DFT results

formula	symmetry	system	experimental value	functional	remark	result
anatase-type ZrO2	I4_1/amd	(110) surface, 7.1 Å film	ZrO2 (phase not stated): electron affinity 2.07 eV	HSE06@PBE	-	E_vac − E_CBM 1.91 eV
TiCoGeSi	Pmn21	(100) surface, 7.6 Å film	-	r2SCAN+rVV10	doubtful: it includes the strain energy of another functional's geometry	surface energy σ 1.72 J/m^2
Ni-Ag-Sn-Bi compound Ni3AgSn2Bi	Cm	-	-	PET-OMat-S (machine-learned potential)	without LO-TO splitting	top zone-centre optical mode 235 1/cm
CsB3H8	Cmcm	neutral H vacancy (site 1 of 3), 72-atom cell	-	r2SCAN	-	total spin moment per cell 1 μ_B; max. atomic spin moment m_s 0.063 μ_B
Fe2Si7GeAs3P5	P1	-	-	HSE06	doubtful: it includes the strain energy of another functional's geometry	alloy formation enthalpy from the P1 parent compounds Fe2Si8As3P5 and Fe2Ge8As3P5 9.534 meV/atom
Sr-Mg-Sc-Au compound SrMg2ScAu4	R-3m	neutral Mg vacancy, 32-atom cell, from the pure elements	-	PBEsol	-	E_f 1.79 eV
Zn5S2SeTe2	R3m	neutral Zn vacancy (next to 3 S and 1 Se), 40-atom cell, from the pure elements	-	r2SCAN+SOC	doubtful: it includes the strain energy of another functional's geometry	E_f 3.20 eV
Ga4PAs3	P-4m2	P-site S, 1 in 4	Ga4PAs3 (alloy, F-43m): band gap 1.72 eV (film, photoluminescence)	r2SCAN+D4	-	calculated largest spacing between adjacent energy levels near the Fermi level 1.109 eV; calculated electronic gap between occupied and empty levels 0.000 eV
Au-Cu compound Au2Cu3	R-3m	(0001) surface, 10.7 Å film	-	r2SCAN+rVV10	-	average DOS within approximately ±0.2 eV of the Fermi level 0.267 states/eV per atom
Y2Ga4ScAlN8	Amm2	-	-	r2SCAN	-	median of the energy distribution of optical transitions 6.450 eV; alloy formation enthalpy from the Pmm2 parent compounds YGa2AlN4 and YGa2ScN4 5.797 meV/atom
SnGe4Si	P1	neutral Sn-on-Ge antisite defect (site 3 of 8), 24-atom cell	-	PBEsol	-	average DOS within approximately ±0.4 eV of the Fermi level 0.061 states/eV per atom
TiSnGe2O8	Immm	-	-	PBEsol	-	hole eff. mass (directional harmonic avg.) 1.535 mₑ; alloy formation enthalpy from the Cmmm parent compounds SnGeO4 and TiGeO4 17.66 meV/atom
L10 FeNi	-	(110) surface, 8.7 Å film	-	PBEsol	-	E_vac − E_F 4.70 eV
Ti-Ni-Cu compound TiNi2Cu	P4/mmm	neutral Ni-on-Cu antisite defect, 32-atom cell	-	optB86b-vdW	-	average DOS within approximately ±0.4 eV of the Fermi level 0.532 states/eV per atom
L10 VIr	P4/mmm	Cr substituting for Ir, 1 in 16	-	r2SCAN+rVV10	-	substitutional energy 1.38 eV
BiF3	Pnma	-	-	HSE06	-	calculated E_gap 5.98 eV